DFT results

| crystal | space group | system | measured | functional | remark | result |
|---|---|---|---|---|---|---|
| NbO₂ | I4₁/amd | -0.5% biaxial strain in the (110) plane | unstrained NbO2 (I41/a): volume 11.68 Å³/atom (diffraction) | PET-OMAD-S (machine-learned potential) | - | cell volume per atom 12 A^3/atom |
| CaMgAsI | Pmm2 | +3% biaxial strain in the (001) plane | - | GW (G₀W₀@PBE) | - | computed E_g 2.0 eV |
| MnFe₂ | P3̄m1 | +1.5% biaxial strain in the (10-10) plane, other dimensions held | - | SevenNet-0 (machine-learned potential) | - | E_strained − E_unstrained 3.467 meV atom⁻¹; average in-plane normal stress (+ tensile, − compressive) 3.277 GPa |
| ThCu2Sn2 | P4/nmm | - | - | optB86b-vdW | - | average DOS within approximately ±0.2 eV of the Fermi level 0.299 states/eV per atom |
| Fe₂CoNi | P4mm | - | - | PBEsol | - | magnetization M 1.8 Bohr magnetons per atom |
| In₄GaAlAs₆ | P3m1 | - | - | PBEsol | - | cell volume per atom 26 A^3/atom |
| CaB₆ | Pm3̄m | -0.75% uniaxial strain along [001] | unstrained CaB6 (Pm-3m): volume 10.17 Å³/atom (diffraction) | PBE | - | cell volume per atom 10 A^3/atom |
| BaPd₂Bi₂ | P4/mmm | - | - | PBEsol | - | cell volume per atom 27 A^3/atom |
| Al3PAs2 | Cmc21 | - | - | optB86b-vdW | doubtful: it includes the strain energy of another functional's geometry | formation energy -0.5 eV/atom |
| ordered MoTe₀.₇₅S₁.₂₅ | Cm | -1% biaxial strain in the (100) plane | - | PBE+D3(BJ) | - | cell volume per atom 20 A^3/atom |
| CaMg₂Sb₂ | P3̄m1 | - | - | PBEsol | - | computed direct gap E_g,dir 1.377 eV |
| PtCoNi2Ge2Si2 | Pm | - | - | r²SCAN | doubtful: it includes the strain energy of another functional's geometry | formation energy -0.4 eV/atom |
| Rb₂V₂OF₁₀ | P2/c | - | - | PBE+U | - | formation energy -3.0 eV/atom |
| ZnSn3O4 | I4mm | - | - | r2SCAN+rVV10 | - | cell volume per atom 17 A^3/atom |
| MgMnO₃ | I4/mcm | - | - | PBE | - | cell volume per atom 10 A^3/atom |
| SnHfO₃ | Pm3̄m | - | - | PBEsol | - | ρ_calc 8.352 g cm⁻³; a-axis lattice constant 4.094 Å |
| BaSrFeBiO₆ | F4̄3m | +3.6% biaxial strain in the (001) plane, other dimensions held | - | PBEsol | not the ground state | magnetization M 0.3 Bohr magnetons per atom |
| HfZr₂Ti₂N₅ | R3m | +1.5% biaxial strain in the (0001) plane, other dimensions held | - | LAK | - | average DOS within approximately ±0.2 eV of the Fermi level 0.379 states/eV per atom |
| La₃Co₂ | R3̄ | - | - | PBEsol | - | cell volume per atom 23 A^3/atom |
| Zr₃Ta₃In₄ | Amm2 | - | - | vdW-DF-cx | - | computed E_g 0.0 eV |
| ZrNbNO₃ | P2₁ | - | - | PBEsol | - | formation energy -2.7 eV/atom |
| HfNbTi2O8 | Pmmm | +2% biaxial strain in the (100) plane, other dimensions held | - | PBE | - | mean nearest-neighbour (NN) spacing 2.038 Å; shortest bond length from Hf to its first coordination sphere 2.064 Å; longest Hf bond length in the first coordination shell 2.120 Å |
| SrPbTi2O6 | P4mm | - | - | PBE | - | elastic Debye temperature θ_D 369.4 K |
| LaBiAl₂O₆ | I4̄2m | -1.5% uniaxial strain along [001] | - | HSE06@PBE | - | computed direct gap E_g,dir 4.133 eV |